Simulation summary

Crystal, Space group, Case, Theory, Remark, Result, measured
tetragonal FeRh2Al3, P4/mmm, -, DFT-PBEsol, -, cell volume per atom 12.5 Å^3/atom, -
orthorhombic HfZrAu10Ag4, Cmmm, -, DFT (r2SCAN), doubtful: it includes the strain energy of another functional's geometry, formation enthalpy -0.23 eV per atom, -
tetragonal Co5Ni4, I4/mmm, "gold substituting for cobalt (next to 8 Co and 4 Ni), substituted fraction x = 1/15", DFT (r2SCAN), doubtful, net spin magnetisation per cell 34.24 Bohr magnetons, -
cubic Pd4Al (001), P213, 9.9 Å thick film, PET-MAD-S 1.6 (machine-learned potential), -, surface energy σ 1.71 J/m², -
orthorhombic ordered In0.6Ga0.4N, Imm2, "neutral vacant nitrogen site (site 1 of 3), simulation box of 30 atoms", DFT (r2SCAN), -, "avg. 1NN radial relaxation around the defect (+ outward, − inward) 0.003 Å; largest displacement of a host atom 0.227 Å", -
rhombohedral Ca4Ni, R-3m, -, hybrid DFT (HSE06), -, DOS within ~0.4 eV of EF 0.590 states/eV per atom, -
monoclinic K2Li2PbO4, C2/m, -, DFT-PBEsol, -, formation enthalpy -1.52 eV per atom, -
trigonal Cs2PbCl6, P-3m1, -, DFT-PBEsol, doubtful, hole conductivity effective mass (directional harmonic mean) 2.263 m₀, -
orthorhombic Pd2Ni3GeSi3 (010), Amm2, 10.7 Å thick film, DFT (r2SCAN), -, DOS within ~0.2 eV of EF 0.377 states/eV per atom, -
tetragonal PtNi5, P4/mmm, -, DFT-PBEsol, -, theoretical band gap 0.00 eV, -
MgMnBi2S4Cl2, C2/m, "(010) surface, 7.7 Å film", N12-SX, not the ground state, highest spin magnetic moment among all atomic sites 4.365 Bohr magnetons, -
orthorhombic Pb2SnSSe2, Imm2, -, PET-OMAD-S (machine-learned potential), -, bulk modulus K 51 GPa, -
monoclinic RbAuBr4, P21/c, -, hybrid DFT (HSE06), -, theoretical direct band gap 2.632 eV, -
layered LiNbO2, -, -, DFT (r2SCAN), -, lattice constant a 2.902 Å; c lattice constant 10.42 Å; calculated density 5.759 g/cm3; avg. NN distance rNN 2.116 Å; mean nearest-neighbour (NN) distance of oxygen for a coordination number of 6 2.123 Å, "a = 2.921, c = 10.459 Å (diffraction)"
tetragonal Be6Nb8V, P4/mbm, middle one of the dopant pairs, PET-OMAD-S (machine-learned potential), -, E_int of the pair (< 0 for attraction) 0.001 eV, -
monoclinic Zn5S2SeTe2 (010), Cm, 6.0 Å thick film, DFT-PBEsol, -, E_vac − E_CBM 3.75 eV, -
SnGeSi, P-3m1, "neutral Ge vacancy, 24-atom cell", WC, -, DOS within ~0.4 eV of EF 0.289 states/eV per atom, -
trigonal YAgAl, P31m, "magnesium substituting for silver (next to 6 Al and 3 Y), substituted fraction x = 1/9", optPBE-vdW, doubtful: it includes the strain energy of another functional's geometry, energy of substitution 0.73 eV, -
PdPt3Te5Se3, R3, -, DFT (r2SCAN), -, theoretical band gap 0.00 eV, -
NiCu3Ag3Zn, Amm2, -, DFT (LDA), doubtful: it includes the strain energy of another functional's geometry, formation enthalpy 0.11 eV per atom, -
monoclinic MgCd2Se3, Cm, "phosphorus substituting for selenium (site 2 of 6), substituted fraction x = 1/12", MACE-MPA-0 (machine-learned potential), -, energy of substitution 1.42 eV, -
tetragonal NpOI, P4/nmm, -, rMS-RPBEl, doubtful, DOS within ~0.4 eV of EF 1.615 states/eV per atom; spin polarisation near the Fermi level 100 %, -
Pd5Ni, R32, "(10-10) surface, 8.1 Å film", hybrid DFT (HSE06), -, magnetization M 0.48 μ_B/atom, -
monoclinic InGa3Al4N6P2, Cm, -, DFT (r2SCAN), -, electron effective mass 0.36 m₀, -
BaGeAs, -, "(11-20)-cut slab, ~9 Å thick, outermost As replaced by Sb", MS1, -, DOS within ~0.2 eV of EF 0.371 states/eV per atom, -
monoclinic K2BaCd2Te4, C2/m, -, DFT-PBEsol, -, bulk modulus K 11 GPa, -
monoclinic Ga3AlSeTe5 (010), Cm, 6.2 Å thick film, DFT (r2SCAN), -, E_vac − E_CBM 4.05 eV, -
trigonal Rh3Zn2Sb (11-20), P-3m1, 6.5 Å thick film, r2SCAN+SOC, doubtful: it includes the strain energy of another functional's geometry, surface energy σ 1.32 J/m², -
monoclinic BaGa4O7, C2/c, "neutral vacant oxygen site (site 4 of 4), 24-atom cell, μi = μi(pure element)", DFT (LDA), doubtful: it includes the strain energy of another functional's geometry, ΔEf 5.05 eV, -
hexagonal Zr5AlC2, P-6m2, "tin substituting for aluminum, substituted fraction x = 1/4", BEEF-vdW, -, DOS within ~0.4 eV of EF 0.567 states/eV per atom, -
tetragonal ordered Sn0.125Ge0.75Si0.125, I-4, "arsenic substituting for germanium (site 2 of 3), substituted fraction x = 1/24", DFT-PBEsol, doubtful, energy of substitution 0.29 eV, -
MgIrZn, C2/m, "neutral Mg-on-Zn antisite, 36-atom cell, from the pure elements", hybrid DFT (HSE06), doubtful: it includes the strain energy of another functional's geometry, ΔEf 0.43 eV, -